PET-OMat-S (machine-learned potential) predicts that ordered Sn0.3Ge0.7 in R3m (ε_biax = +1.5% in the (0001) plane) has an elastic strain energy of 3.727 meV atom⁻¹ and an average in-plane stress (tensile positive) of 1.417 GPa. r²SCAN+D3(BJ) predicts that Cd2Sn2AsP3 in Cm (remark: doubtful: it includes the strain energy of another functional's geometry) has a formation energy of -0.14 eV per atom. PBEsol+D3(BJ) gives Cs4SeS4 in P-43m (ε_biax = +4.5% in the (111) plane) a volume per atom of 36.1 Å³/atom. HSE06@PBE gives Al2B2N3P in Pmm2 a computed electronic band gap of 2.14 eV. PBEsol predicts that ScCu2GaO4 in P-3m1 (-1.6% strain applied along the [0001] axis) has a static dielectric constant of 11.8. PW91 predicts that NbW3C2N2 in Pmm2 has an electronic DOS in a window of about ±0.2 eV centered on the Fermi energy of 0.209 states/eV per atom. PBEsol predicts that CdZn2O3 in I-4m2 (+0.75% biaxial strain in the (001) plane) has a frequency of the lowest Γ-point optical mode (negative values denote imaginary frequencies) of 74.63 cm-1. PBEsol predicts that TiMoN in I41md (-1.2% uniaxial strain along [100]) has an electronic DOS in a window of about ±0.2 eV centered on the Fermi energy of 0.819 states/eV per atom, an elastic strain energy of 1.694 meV atom⁻¹ and a uniaxial stress (+ tensile, − compressive) of -3.418 GPa. PET-OMat-S (machine-learned potential) predicts that ScGe2SbSe5 in P3m1 (remark: doubtful: it includes the strain energy of another functional's geometry) has a formation energy of -0.62 eV per atom. PBEsol predicts that Ti3CrCN3 in Cm (-1% strain applied along the [001] axis) has an electronic DOS in a window of about ±0.2 eV centered on the Fermi energy of 0.270 states/eV per atom, a spin polarization near the Fermi level of -51.77 %, a maximum spin magnetic moment on a single atom of 1.527 Bohr magnetons, an elastic strain energy of 1.338 meV atom⁻¹ and a uniaxial stress (+ tensile, − compressive) of -4.768 GPa. PBE predicts that GaB3N2As2 in P3m1 (at the lattice parameters of GaB3N2P2) has an electronic DOS in a window of about ±0.2 eV centered on the Fermi energy of 0.051 states/eV per atom. PBEsol predicts that Ti2Ta2NbCo5 in P4/mmm (+3% biaxial strain in the (110) plane) has an a of 2.800 Å, a lattice constant c of 17.17 Å, a mass density of 10.46 g/cc, a mean nearest-neighbour distance of 2.531 Å, a smallest first-neighbour distance of cobalt of 2.451 Å and a strain perpendicular to the (110) plane of -4.394 %. BKS (force field) gives silicon dioxide (SiO2) in P6422 (-1.5% strain applied along the [1-100] axis) a volume per atom of 13.7 Å³/atom. In the lab, unstrained SiO2 (P6222) shows a volume of 13.23 Å³/atom (diffraction). SevenNet-0 (machine-learned potential) predicts that Hg3GaN in Pm-3m has a volume per atom of 22.3 Å³/atom. PBEsol gives Ba2ZrSnO6 in P4/mmm (P4/mmm-type order, 67% pairs of dissimilar atoms) a mass density of 6.735 g/cc and a mean nearest-neighbour distance of 2.242 Å. PBE predicts that 21R-silicon carbide (remark: doubtful: it includes the strain energy of another functional's geometry) has a formation energy of -0.27 eV per atom. Measurements on SiC (β, cubic, F-43m) find a formation enthalpy of -65.3 kJ/mol (298 K). r2SCAN gives Zr2Fe3Ge in P63/mmc (-2.4% biaxial strain in the (0001) plane) a volume per atom of 14.5 Å³/atom. vdW-DF-cx gives ordered Mg0.2Cd0.8Se in I-4m2 (-1% strain applied along the [110] axis) an elastic strain energy of 0.186 meV atom⁻¹ and a uniaxial stress (+ tensile, − compressive) of -0.207 GPa. r2SCAN predicts that NiO in Fm-3m (-0.8% biaxial strain in the (110) plane) (remark: not the ground state) has a net spin moment of 1.00 μB/atom. PBE0@PBE gives bismuth niobate (BiNbO4) in Cmmm a computed electronic band gap of 3.49 eV. Measurements on BiNbO4 (phase not stated) find a band gap of 3.5 eV. optB88-vdW predicts that WNbCrN3 in Imm2 (remark: doubtful: it includes the strain energy of another functional's geometry) has a formation energy of -0.82 eV per atom. PBEsol gives tetragonal hafnium dioxide (-3.6% biaxial (001) strain at constant perpendicular cell length) a frequency of the lowest Γ-point optical mode (negative values denote imaginary frequencies) of 122.8 cm-1 and an average high-frequency dielectric constant of 5.175. In the lab, unstrained HfO2 (phase not stated) shows an electronic permittivity of 4 (from refractive index squared). LDA gives Ti3Ta3Al2C4 in P-3m1 (sheared by +4.5% between the [1-100] and [0001] axes) an electronic DOS in a window of about ±0.4 eV centered on the Fermi energy of 0.315 states/eV per atom. PET-OMat-S (machine-learned potential) predicts that MgGeN2 in R-3m (remark: without LO-TO splitting) has a maximum zone-center phonon frequency (no LO-TO splitting) of 670 cm-1.